Calculated properties

We ran HSE06 on NbYGe (P4/nmm, tetragonal) and found that its N(E) within ~0.2 eV of EF is 0.902 states/eV per atom. When LaSc4 (I4/m, tetragonal) is calculated with LDA, the N(E) within ~0.2 eV of EF is 1.719 states/eV per atom. When MgGeN2 (R-3m) (-3% biaxial strain in the (10-10) plane) is calculated with HSE06, the calculated minimum direct band gap is 4.634 eV. Experimentally, MgGeN2 (Pna21) has a band gap of 4.28 eV (film, optical transmittance). When AlAu5Mg (P4/mmm, tetragonal) is calculated with PBEsol, the mean atomic volume is 17.4 Å^3/atom. When InAlP2 (I-42d) (-1.5% biaxial strain in the (001) plane) is calculated with r2SCAN, the lowest optical phonon frequency at Γ (imaginary shown as negative) is 84.41 1/cm. We ran PET-MAD-S 1.6 (machine-learned potential) on Ca3SrTe4 (Cmmm, orthorhombic) and found that its mean atomic volume is 33.8 Å^3/atom. We ran r2SCAN on GaB3N3P (R3m) and found that its average electron effective mass is 0.45 m_e. When RbInAsH (P3m1) is calculated with MS2, the mean atomic volume is 26.2 Å^3/atom. We ran PBEsol+DMFT on Cu3FeSi6N6 (P-31m, trigonal) and found that its calculated energy band gap is 0.00 eV. When ThK2Sb2 (P-3m1, trigonal) is calculated with PBEsol, the ΔHf is -0.53 eV per atom. We ran GW (G0W0@PBEsol) on InScSb2S6 (R3m, rhombohedral) ((0001) plane strained biaxially by -1.5%) and found that its calculated minimum direct band gap is 1.220 eV. When Pb4GeCSn2 (R3m, rhombohedral) is calculated with BEEF-vdW, the ΔHf is 0.58 eV per atom. We ran r2SCAN on Mo2V3 (R-3m, rhombohedral) (-2.25% [0001] uniaxial strain) and found that its a is 4.280 Å, its cell length c is 13.30 Å, its ρ is 8.142 g/cm^3, its mean nearest-neighbour distance is 2.611 Å, its shortest Mo–neighbor distance in the first coordination shell is 2.606 Å and its maximum first-shell bond length around molybdenum is 2.646 Å. We ran r2SCAN on Nb3TiCN2 (Imm2) and found that its ΔHf is -1.06 eV per atom. When Na3HF2 (P-3m1) is calculated with LDA, the calculated energy band gap is 3.20 eV. We ran mBEEF on InPd7 (Fm-3m, cubic) (remark: doubtful) and found that its N(E) within ~0.2 eV of EF is 1.299 states/eV per atom. When W4Ru3 (R3m) is calculated with PBEsol, the N(E) within ~0.2 eV of EF is 1.048 states/eV per atom, the arithmetic mean of the Voigt and Reuss shear moduli is 69.77 GPa, the E_VRH is 193.6 GPa, the stiffness matrix element C11 is 433.4 GPa, the stiffness matrix element C12 is 214.3 GPa and the stiffness matrix element C13 is 211.1 GPa. We ran r2SCAN+SOC on Nb4V (R-3m, rhombohedral) and found that its N(E) within ~0.2 eV of EF is 1.535 states/eV per atom. When AgNiY2 (Amm2, orthorhombic) is calculated with MACE-MPA-0 (machine-learned potential), the lowest optical phonon frequency at Γ (imaginary shown as negative) is 86.64 1/cm. When AgCu2Au3 (C2/m, monoclinic) is calculated with AM05 (remark: doubtful: it includes the strain energy of another functional's geometry), the ΔE_mix vs. P4/mmm AuCu and P4/mmm AuAg is 30.25 meV/atom. When RhAlW2 (Pmm2, orthorhombic) is calculated with r2SCAN+SOC, the mean atomic volume is 15.0 Å^3/atom. When scheelite lutetium orthovanadate ((110) plane strained biaxially by -2.4%) is calculated with PBEsol, the mean atomic volume is 10.9 Å^3/atom. As measured, unstrained LuVO4 (I41/amd) has a volume of 12.80 Å³/atom (298 K, diffraction). We ran PBEsol on ScFrSe2 (R-3m, rhombohedral) (remark: without LO-TO splitting) and found that its top zone-centre optical mode is 262 1/cm. When ZrRuSb (F-43m) is calculated with r2SCAN, the N(E) within ~0.4 eV of EF is 1.067 states/eV per atom and the largest normal-mode wavenumber at the simulation cell's Brillouin-zone center is 210.1 1/cm. We ran PBEsol on CdHgZn2Te4 (P3m1) and found that its K0 is 45 GPa. When Pt3NiTa6 (Amm2, orthorhombic) ((100) plane strained biaxially by +1.5%) is calculated with PBEsol (remark: without LO-TO splitting), the top zone-centre optical mode is 184 1/cm. When cristobalite-type PNO (I2_12_12_1, orthorhombic) (+1.6% [100] uniaxial strain) is calculated with PBEsol+D3(BJ), the mean atomic volume is 12.3 Å^3/atom. We ran PBEsol on Al7PAs5Sb (R3m) (remark: without LO-TO splitting) and found that its top zone-centre optical mode is 431 1/cm. We ran r2SCAN on AlB4N5 (I-4m2, tetragonal) ((001) plane strained biaxially by -0.75%) and found that its a is 2.625 Å, its cell length c is 19.22 Å, its ρ is 3.519 g/cm^3, its mean nearest-neighbour distance is 1.606 Å, its shortest Al–neighbor distance in the first coordination shell is 1.806 Å and its maximum first-shell bond length around aluminum is 1.806 Å. We ran rSCAN on stannite CZTS (remark: doubtful: it includes the strain energy of another functional's geometry) and found that its ΔHf is -0.58 eV per atom. Measurements on Cu2ZnSnS4 (I-4) find a formation enthalpy of -468 kJ/mol (at 298 K, by reaction calorimetry from simple sulphides). We ran r2SCAN+SOC on Pd8TeS (P-4, tetragonal) ((001) plane strained biaxially by -1.6%) and found that its mean atomic volume is 15.9 Å^3/atom. When SrAlAuS3 (Cmcm) is calculated with MS1, the mh* (harmonic average over directions) is 0.873 m_e.